According to PET-OMat-S (machine-learned potential), Ti₃Nb₂Ru₅ (space group P4/mmm) (remark: without LO-TO splitting) has a highest zone-center phonon of 332 cm⁻¹.
At the LDA level, a 2D sheet of Cu₂MoSe₄ (space group I4̄2m) (3-layer) shows a calculated band gap of 0.88 eV.
According to PET-OMat-S (machine-learned potential), Sr substituting for La in CaLaCo4Ge4 (space group P4/mmm) (1 in 4) has a substitution energy of 0.83 eV.
At the LDA level, ScSbSe₂S (space group Pm) shows an electron effective mass of 0.89 electron masses.
According to r2SCAN+SOC, V substituting for Si in C54 TiSi2 (space group Fddd) (1 in 24) has a density of states within about 0.4 eV of the Fermi level of 0.419 states/eV per atom.
At the r2SCAN level, PdAuSnSb(112̄0) (space group P3m1) (slab thickness = 4.2 Å) shows a work function of 4.26 eV.
At the r2SCAN-L level, a neutral Nb vacancy (V_Nb) in Hf₃NbCN₂ (space group Imm2) (35-atom cell, μi = μi(pure element)) (remark: doubtful: it includes the strain energy of another functional's geometry) shows a formation energy of 3.23 eV.
According to rev-vdW-DF2, HfTi₂Ga₂(100) (space group P4/mbm) (slab thickness = 10.8 Å) has a density of states within about 0.2 eV of the Fermi level of 1.238 states/eV per atom.
According to MS-PBEl, a Ta-on-Hf substitution (Ta_Hf) in Sc₄HfN₄ (space group I4/m) (1/4 substitution) has a density of states within about 0.4 eV of the Fermi level of 0.338 states/eV per atom.
According to HSE06, NiCu₅Al₆ (space group Cmmm) has a density of states within about 0.4 eV of the Fermi level of 0.169 states/eV per atom.
At the PBEsol level, Cd₄S₂TeSe (space group I4̄) (remark: doubtful) shows a mean electronic relative permittivity of 7.739 and a long-wavelength refractive index (mean over directions) of 2.782.
At the r2SCAN+D3(BJ)-ATM level, ScZnSn(100) (space group Pnma) (slab thickness = 13.3 Å) shows a surface energy of 1.44 J/m².
According to r2SCAN+rVV10, TiCo₂Al₂(110) (space group I4mm) (slab thickness = 11.9 Å) has a density of states within about 0.2 eV of the Fermi level of 0.706 states/eV per atom.
According to r2SCAN, an As-on-S substitution (As_S) (next to 1 Hf and 2 Zr) in a sheet of HfZrTaS₆ (1/18 substitution) has a lattice constant a of 3.570 Å, a lattice constant b of 18.66 Å, a height between the outermost atoms of 3.189 Å, a mean distance from the doped site to its 3 nearest neighbours of 2.620 Å and a change in area per atom of 0.936 %.
At the HSE06 level, a neutral S vacancy (V_S) in In₂TeS₄ (space group I4/m) (28-atom cell, μi = μi(pure element)) (remark: doubtful: it includes the strain energy of another functional's geometry) shows a formation energy of 1.32 eV.
According to HSE06, Ba₂SrIn₂As₄(010) (space group C2/m) (slab thickness = 6.5 Å) has a calculated smallest direct gap of 0.440 eV.
At the HSE06 level, the neutral Ru self-interstitial (Ruᵢ) in Ca₂RuRh₃Si₄ (space group P4̄m2) (30-atom cell, μi = μi(pure element)) (remark: doubtful: it includes the strain energy of another functional's geometry) shows a formation energy of 1.43 eV.
According to PBEsol, a (101) surface slab of SrNi₄Sn₂ (~8 Å thick, outermost Ni replaced by Pt) has a work function of 3.96 eV.
As measured, bulk GeS (Pnma) has a smallest direct gap of 1.59 eV (single crystal, 295 K, photoreflectance). According to HSE06@PBE, the (11-20) surface of GeS (space group R3m) (5.6 Å film) has a calculated smallest direct gap of 1.239 eV.
According to HSE06, RhAu₈ (space group I4/mmm) has a calculated band gap of 0.00 eV.
At the r2SCAN+D3(BJ)-ATM level, a neutral O vacancy (V_O) (site 3 of 3) in magnesium sulfate (space group Pmn2₁) (24-atom cell, μi = μi(pure element)) shows a formation energy of 3.67 eV.
At the HSE06 level, Ba₂Sr₃CaO₆ (space group C2) shows a mean distance from Sr to its 6 nearest neighbours of 2.606 Å and a mean distance from Ba to its 6 nearest neighbours of 2.691 Å.
According to HSE12s, an Au-on-Ge substitution (Au_Ge) in a sheet of GeGaSbSe (1/9 substitution) has a largest spin moment on one atom of 0.164 μB.
At the r2SCAN+rVV10 level, the (010) surface of Sc3RhGaAl2Sn2 (space group Amm2) (17.9 Å film) shows a surface energy of 1.25 J/m².